matlockite-type BaFBr (P4/nmm) was studied in LDA, where its V/N equals 23.6 A^3/atom. In experiments on BaFBr (P4/nmm), the volume is 25.20 Å³/atom (diffraction).